Computed values

crystal & space group & method & remark & result & experiment \\
\hline
Ca2Ti3O8 & #12 & HSE06 & - & calculated minimum direct energy gap 4.63 eV & - \\
Y3SbO6 & #148 & HSEsol & - & calculated minimum direct energy gap 3.03 eV; calculated electronic band gap Eg with SOC included 2.93 eV; ρ 5.45 g/cm3; decomposition energy (negative if stable) 201 meV/atom & - \\
MgCdSn2P4 & I-4 & r2SCAN+rVV10 & - & calculated minimum direct energy gap 1.35 eV & - \\
K2NaGaP2 & #72 & HSE06 & - & calculated minimum direct energy gap 2.12 eV; calculated electronic band gap Eg with SOC included 2.11 eV; ρ 2.52 g/cm3; decomposition energy (negative if stable) -46 meV/atom & density 2.521 g/cm³ (orthorhombic, X-ray density) \\
GaGeSe & R-3m & HSE06 & - & calculated minimum direct energy gap 1.02 eV; calculated electronic band gap Eg with SOC included 0.98 eV & - \\
Ca2PtN2 & #71 & HSE06 & - & calculated minimum direct energy gap 1.54 eV; calculated electronic band gap Eg with SOC included 0.67 eV & - \\
BaTbAgS3 & C2/m & HSE06 & 4f levels left out & calculated minimum direct energy gap 1.92 eV & - \\
SrZn2As2 & #164 & HSE06 & - & calculated minimum direct energy gap 1.10 eV; calculated electronic band gap Eg with SOC included 0.99 eV; ρ 5.40 g/cm3; decomposition energy (negative if stable) -96 meV/atom & - \\
BaYAgSe3 & #63 & HSE06 & - & calculated minimum direct energy gap 2.40 eV; calculated electronic band gap Eg with SOC included 2.00 eV & - \\
LiCaN & #62 & HSE06 & - & calculated minimum direct energy gap 2.43 eV & - \\
raspite (PbWO4) & P21/c & HSE06 & - & calculated minimum direct energy gap 4.02 eV; ρ 8.16 g/cm3; decomposition energy (negative if stable) -58 meV/atom & optical gap 3.75 eV (6 K, exciton band from reflectance with Kramers-Kronig analysis), density 8.517 g/cm³ (raspite, calculated from X-ray cell) \\
CsSc2Br6 & C2/m & HSE06 & - & calculated minimum direct energy gap 1.58 eV & - \\